Calculated properties

BLYP run on LaOs2Si2 in I4/mmm, (1 0 0)-oriented surface, 8.4 Å film finished: density of states within about 0.2 eV of the Fermi energy = 0.854 states/eV per atom
CHGNet 0.3.0 (machine-learned potential) run on rutile MoO2 in P42/mnm finished: volume per atom = 12.2 Å^3/atom [measured: volume = 11.02 Å³/atom (diffraction)]
MACE-MPA-0 (machine-learned potential) run on CoAg in R-3m, (11-20)-oriented surface, 6.7 Å film finished: surface energy γ = 0.98 J m-2
r2SCAN meta-GGA run on PdNi7Ge4Si4 in Pm, Pb substituting for Ge (next to 6 Ni and 2 Si), 12.5% Pb finished: a = 5.367 Å, b-axis length = 6.792 Å, c = 5.849 Å, average distance from the dopant site to its 8 nearest neighbors = 2.661 Å, ΔV/V (per-atom volumes) = 2.637 %
SevenNet-l3i5 (machine-learned potential) run on Ga4AlP4Sb in Cm finished: volume per atom = 22.4 Å^3/atom
PET-OMat-S (machine-learned potential) run on MoNi in P4/nmm finished: lowest Γ-point phonon frequency excluding acoustic modes (imaginary reported as negative) = 37.49 cm^-1
GGA-PBE run on ScInSiGeO7 in P1 finished: bulk modulus B = 138 GPa
SCAN run on ordered GaSb0.5P0.5 in P-4m2 (remark: doubtful: it includes the strain energy of another functional's geometry) finished: alloy formation enthalpy from the F-43m parent compounds GaP and GaSb = 80.66 meV/atom
GGA-PBEsol run on L10 NiFe in P4/mmm, (110) surface, 8.7 Å film finished: density of states within about 0.2 eV of the Fermi energy = 0.917 states/eV per atom, maximum spin magnetic moment on a single atom = 2.915 μ_B
r2SCAN meta-GGA run on VGeSi in F222, (1 1 0)-oriented surface, 8.2 Å film finished: density of states within about 0.2 eV of the Fermi energy = 0.753 states/eV per atom
GGA-PBE run on ordered W0.5Mo0.5Te2, Ta substituting for Mo in a sheet, 16.7% Ta finished: work function = 4.56 eV
DFT-LDA run on cubic GaAs finished: longitudinal wave velocity of the polycrystalline aggregate = 4.990 km s⁻¹, v_t (polycrystal) = 2.896 km s⁻¹, Debye temperature Θ_D from the average sound velocity = 341.0 K [measured: longitudinal speed of sound = 5.24 km/s, transverse speed of sound = 3.35 km/s (single crystal, 300 K, piezoelectrically active shear mode), Debye temperature = 344 K (zincblende, 300 K)]
TPSS run on B6N3AsP2 in P31m (remark: doubtful: the gap is so narrow that the bands may be inverted) finished: CBM effective mass = 0.57 m0
DFT-LDA run on Ti4ZnSnN2 in P-6m2, neutral Ti self-interstitial, 32-atom cell finished: largest atomic shift in the host crystal = 1.025 Å
MACE-MPA-0 (machine-learned potential) run on Sc2GaN3 in P-3m1, Zr substituting for Sc, 1 in 8 finished: substitutional energy = 0.35 eV
SevenNet-l3i5 (machine-learned potential) run on AuCuIn in Cmcm finished: bulk modulus B = 97 GPa
GGA-PBE run on ZrTi2PdSi4 in Pm, Au substituting for Pd, 1 in 4 finished: a = 5.129 Å, b-axis length = 3.735 Å, c = 6.643 Å, ΔV/V (per-atom volumes) = 0.877 %
HSE06@PBE run on zinc-blende CdSe in F-43m finished: computed energy gap = 1.32 eV [measured: band gap = 1.7 eV (zincblende, 300 K)]
PBE+D3(BJ) run on TaWS2Se2 in P-6m2, P substituting for S, 1 in 8 finished: density of states within about 0.4 eV of the Fermi energy = 0.450 states/eV per atom
AM05 run on ordered RuGe0.5Si0.5 in P2_1, (1 0 0)-oriented surface, 14.3 Å film finished: work function = 4.55 eV
GGA-PBEsol run on ordered CoGe0.5Si0.5 in P2_1, (1 0 0)-oriented surface, 13.4 Å film finished: average nearest-neighbor distance ⟨d_NN⟩ = 2.315 Å, distance between the top and bottom atomic planes of the slab = 12.13 Å, shortest interatomic distance = 2.261 Å
PET-OMAD-S (machine-learned potential) run on bcc Ta, (1 1 1)-oriented surface, 4.7 Å film finished: surface energy γ = 3.02 J m-2 [measured: Ta (Im-3m): mean surface energy = 2.5 J/m² (solid-vapor, at the melting point)]
GGA-PBEsol run on ordered Zn0.75Cd0.25O in Pm-3m finished: ΔH_f = -1.21 eV atom⁻¹
GGA-PBEsol run on YInAl2O6 in R3 finished: a = 5.270 Å, c = 13.60 Å, mass per unit volume = 5.385 g cm⁻³, average nearest-neighbor distance ⟨d_NN⟩ = 1.981 Å, average distance between Al and its 6 nearest neighbours = 1.962 Å